First-principles data

formula, space group, system, method, remark, result, measured
cubic molybdenum (Mo), "Im-3m, No. 229", "Li_Mo, 1 out of 32", r2SCAN, -, cell length a 3.144 Å; mean dopant-site bond length (CN = 8) 2.747 Å; ΔV_atom/V_atom -0.647 %, -
monoclinic ordered In0.125Ga0.5Al0.375As, "Pm, No. 6", "Fe_Ga (site 4 of 4), 1 out of 16", r2SCAN, -, cell length a 7.011 Å; b-axis lattice constant 4.047 Å; unit cell dimension c 13.43 Å; mean dopant-site bond length (CN = 4) 2.451 Å; ΔV_atom/V_atom -0.044 %, -
tetragonal Mg4SnSb (magnesium tin antimonide), "P4/mmm, No. 123", -, r2SCAN, -, cell length a 4.785 Å; unit cell dimension c 6.872 Å, -
trigonal MoAlN2 (molybdenum aluminum nitride), "P3m1, No. 156", "C_N (next to 3 Al and 1 Mo), C doping level: 5.56%", r2SCAN, "doubtful: the cells may differ in a second way, such as a distortion that only some of them made, so their differences needn't come from the stated change", cell length a 3.083 Å; unit cell dimension c 5.556 Å; ΔV_atom/V_atom 2.798 %, -
Zr3CuN, Cmcm, -, r2SCAN, -, cell length a 3.332 Å; b-axis lattice constant 11.22 Å; unit cell dimension c 8.861 Å; calculated density 7.042 g/cm3; ⟨d_NN⟩ 2.362 Å; mean interatomic distance between nitrogen and its 6 nearest neighbouring atoms 2.274 Å, -
orthorhombic dipotassium tritelluride (K2Te3), "Pnma, No. 62", "S_Te (6-fold site), 1 out of 24", r2SCAN, -, cell length a 16.14 Å; b-axis lattice constant 10.15 Å; unit cell dimension c 4.698 Å; mean dopant-site bond length (CN = 2) 2.494 Å; ΔV_atom/V_atom -0.936 %, -
monoclinic aluminium niobate, -, -, r2SCAN, -, cell length a 12.13 Å; b-axis lattice constant 3.764 Å; unit cell dimension c 6.482 Å; calculated density 4.334 g/cm3; ⟨d_NN⟩ 1.858 Å; β (conventional cell) 107.8 deg, "a = 12.156, b = 3.735, c = 6.489 Å (X-ray powder diffraction, on the paper's own axes)"
orthorhombic Pt-Ag-Cu compound PtAg3Cu4, "Pmm2, No. 25", -, r2SCAN, -, cell length a 3.849 Å; b-axis lattice constant 3.973 Å; unit cell dimension c 7.423 Å, -
hexagonal silver aluminum oxide (AgAlO2), "P63/mmc, No. 194", "Mo_Ag, 1 out of 8", HSE06, -, cell length a 2.891 Å; unit cell dimension c 12.27 Å; mean dopant-site bond length (CN = 2) 2.109 Å; ΔV_atom/V_atom 0.659 %, -
orthorhombic ruthenium diboride (RuB2), "Pmmn, No. 59", "Ga_Ru, 1 out of 8", r2SCAN, -, cell length a 2.856 Å; b-axis lattice constant 4.667 Å; unit cell dimension c 4.050 Å; mean dopant-site bond length (CN = 8) 2.246 Å; ΔV_atom/V_atom 0.415 %, -
trigonal Hf-Nb-Mn-Al compound Hf2NbMn8Al, "P3m1, No. 156", "Sc_Hf (next to 3 Al, 12 Mn and 1 Nb), 1 out of 6", PBEsol, -, cell length a 4.757 Å; unit cell dimension c 7.864 Å; mean dopant-site bond length (CN = 16) 2.819 Å; ΔV_atom/V_atom -0.113 %, -
monoclinic AsGaIn5P5, "Cm, No. 8", "Zn_In (site 1 of 5), 1 out of 15", r2SCAN, -, cell length a 15.33 Å; b-axis lattice constant 4.096 Å; unit cell dimension c 9.847 Å; mean dopant-site bond length (CN = 4) 2.389 Å; ΔV_atom/V_atom -1.532 %, -
BaAg3In4, P4/mmm, "Al substituting for In, 25% Al", r2SCAN, -, cell length a 4.619 Å; unit cell dimension c 9.259 Å; mean dopant-site bond length (CN = 4) 2.767 Å; ΔV_atom/V_atom -4.120 %, -
monoclinic Nb2TiC3 (niobium titanium carbide), "C2/m, No. 12", "N_C (site 1 of 2), 1 out of 18", r2SCAN, -, cell length a 5.426 Å; b-axis lattice constant 9.398 Å; unit cell dimension c 5.430 Å; mean dopant-site bond length (CN = 6) 2.251 Å; ΔV_atom/V_atom -0.239 %, -
monoclinic ordered Zr0.5Ti0.5Te2, "P2/m, No. 10", "Na_Ti, 1 out of 4", r2SCAN+D3(BJ), -, cell length a 6.557 Å; b-axis lattice constant 3.947 Å; unit cell dimension c 6.813 Å; mean dopant-site bond length (CN = 6) 3.034 Å; ΔV_atom/V_atom 1.702 %, -
tetragonal BaPtSi3 (barium platinum silicide), "I4mm, No. 107", -, r2SCAN, -, cell length a 4.422 Å; unit cell dimension c 10.09 Å, "a = 4.408, c = 10.017 Å (single crystal, single-crystal X-ray diffraction)"
NaVO2F2, P21, "K substituting for Na, 1 in 4", r2SCAN, -, cell length a 6.465 Å; b-axis lattice constant 3.545 Å; unit cell dimension c 7.301 Å; mean dopant-site bond length (CN = 6) 2.570 Å; ΔV_atom/V_atom 4.846 %, -
Rb3LuF6, C2/m, -, HSE06, -, cell length a 11.40 Å; b-axis lattice constant 6.662 Å; unit cell dimension c 6.718 Å, -
orthorhombic ordered In0.5Ga0.5As0.625Sb0.375, "Amm2, No. 38", "Ge_Sb (site 2 of 2), 1 out of 6", r2SCAN, -, cell length a 4.216 Å; b-axis lattice constant 8.518 Å; unit cell dimension c 24.44 Å; mean dopant-site bond length (CN = 4) 2.529 Å; ΔV_atom/V_atom -1.604 %, -
trigonal Sc3RhGa3Si2 (scandium rhodium gallium silicide), "P31m, No. 157", "Mg_Sc, 1 out of 9", r2SCAN, -, cell length a 6.562 Å; unit cell dimension c 4.046 Å; mean dopant-site bond length (CN = 15) 3.072 Å; ΔV_atom/V_atom -0.081 %, -
tetragonal CsLiCdTe2 (cesium lithium cadmium telluride), "I-4m2, No. 119", -, HSE06, -, cell length a 4.664 Å; unit cell dimension c 15.89 Å; calculated density 4.876 g/cm3; ⟨d_NN⟩ 3.096 Å; mean interatomic distance between cesium and its 8 nearest neighbouring atoms 4.028 Å, -
orthorhombic Ir-Au-Zn compound Ir2AuZn4, "Cmmm, No. 65", -, r2SCAN, -, cell length a 5.905 Å; b-axis lattice constant 8.573 Å; unit cell dimension c 4.242 Å, -
triclinic Al2As5Ga4Sb, "P1, No. 1", -, r2SCAN, -, cell length a 4.055 Å; b-axis lattice constant 6.681 Å; unit cell dimension c 10.72 Å, -
orthorhombic La-Fe-Ag compound La5FeAg2, "Pbam, No. 55", -, PBEsol, -, cell length a 9.053 Å; b-axis lattice constant 12.17 Å; unit cell dimension c 4.090 Å; calculated density 7.121 g/cm3; ⟨d_NN⟩ 2.829 Å; shortest interatomic contact 2.666 Å, -
trigonal ordered Cs0.5Na2.5As, "P3m1, No. 156", -, r2SCAN, -, cell length a 5.052 Å; unit cell dimension c 11.02 Å; calculated density 2.712 g/cm3; ⟨d_NN⟩ 3.027 Å; mean interatomic distance between cesium and its 11 nearest neighbouring atoms 3.889 Å, -
monoclinic ordered In0.75Al0.25P0.5Sb0.5, "Pm, No. 6", -, r2SCAN, -, cell length a 6.075 Å; b-axis lattice constant 4.305 Å; unit cell dimension c 8.710 Å, -
hexagonal diiron silicide (Fe2Si), "P-62m, No. 189", "Os_Fe (13-fold site), 1 out of 18", r2SCAN, -, cell length a 6.401 Å; unit cell dimension c 2.962 Å; mean dopant-site bond length (CN = 13) 2.666 Å; ΔV_atom/V_atom 1.334 %, -
monoclinic Rb2CaBr4 (rubidium calcium bromide), "C2/m, No. 12", -, HSE06, -, cell length a 14.34 Å; b-axis lattice constant 4.407 Å; unit cell dimension c 9.196 Å, -
tetragonal Ni5GaAs (nickel gallium arsenide), "P4/mmm, No. 123", -, r2SCAN, -, cell length a 3.628 Å; unit cell dimension c 6.331 Å; calculated density 8.731 g/cm3; ⟨d_NN⟩ 2.372 Å; mean interatomic distance between gallium and its 12 nearest neighbouring atoms 2.520 Å, -
hexagonal Sc-Pd-Sn compound ScPdSn, "P-62c, No. 190", -, r2SCAN, -, cell length a 7.462 Å; unit cell dimension c 7.256 Å, a = 7.475 Å (X-ray diffraction)
Hf2GaN, R-3m, "Zr substituting for Hf, 1 in 14", r2SCAN, -, cell length a 3.206 Å; unit cell dimension c 20.77 Å; mean dopant-site bond length (CN = 3) 2.331 Å; ΔV_atom/V_atom 0.303 %, -
tetragonal ordered Zr0.5Hf0.5O2, "I41/a, No. 88", -, r2SCAN, -, cell length a 5.066 Å; unit cell dimension c 10.40 Å; calculated density 8.302 g/cm3; ⟨d_NN⟩ 2.052 Å, -